Computed values

Within r²SCAN+rVV10, K2AgGaH6 [Fm-3m] is found to have a total magnetic moment per atom of 0.00 Bohr magnetons per atom.

orthorhombic Ge12Ti5V [#22] was studied in r²SCAN, where its volume equals 15.6 Å3/atom.

Within r²SCAN+rVV10, tetragonal BiLiS4Si [#125] is found to have a bulk modulus K of 37 GPa.

cubic Co3GaNi12(100) surface [#229] was studied in r²SCAN, where its surface formation energy equals 2.41 J/m².

orthorhombic BeGa2O4 [#62] (temperature: 300) was studied in Boltzmann equation in PET-MAD, on a structure that the potential relaxed and DFT didn't, where its mean lattice thermal conductivity κL at 300 K (BTE, machine learning potential) equals 10.57 W/m-K, its maximum directional lattice thermal conductivity κ_lat at T = 300 K (BTE with MLIP force constants) equals 13.93 W/m-K, its smallest principal value of the MLIP-based BTE lattice thermal conductivity tensor at 300 K equals 6.98 W/m-K, its ratio of maximum to minimum directional lattice thermal conductivity at 300 K from the Boltzmann transport equation with a machine learning interatomic potential equals 2.00, its MLIP-BTE average κ_lat at 300 K with no isotope scattering equals 10.65 W/m-K and its mean relative phonon linewidth at 300 K (BTE, machine-learning potential) equals 1.60 %.

orthorhombic BTaW2(001) surface [#59] was studied in r²SCAN, where its workfunction equals 4.22 eV.

monoclinic copper monoxide [#15] was studied in Boltzmann equation in r²SCAN+U (remark: without scattering by spins), where its κ_lat anisotropy (most conductive over least conductive direction) at T = 300 K calculated with r2SCAN+U equals 2.2, its r2SCAN+U phonon thermal conductivity at 300 K in the direction of poorest heat conduction equals 31.72 W/m-K and its average lattice thermal conductivity at 300 K from the Boltzmann transport equation with r2SCAN+U equals 48.42 W/m-K. Measurements on it find a thermal conductivity of 13.5 W/(m K) (298 K).

Within r²SCAN, tetragonal Ag6GeO8S [#141] is found to have a shear modulus G of 21 GPa and a Young modulus of 59 GPa.

triclinic bismuth nickel oxide (BiNiO3) [#2] was studied in HSE06, on the structure from r²SCAN+U, of the electrons alone, at long wavelengths, where its refractive index n (HSE06) equals 2.586 and its optical birefringence from the HSE06 hybrid functional equals 0.175.

Within r²SCAN, tetragonal B2TaW [#109] is found to have a shear modulus G of 222 GPa and a Young modulus of 545 GPa.

Within r²SCAN, ZnB4P4 [R3m] is found to have a volume of 12.4 Å3/atom.

Within r²SCAN, C11b rhenium disilicide is found to have a volume of 13.0 Å3/atom. As measured, it has a volume of 12.58 Å³/atom (diffraction).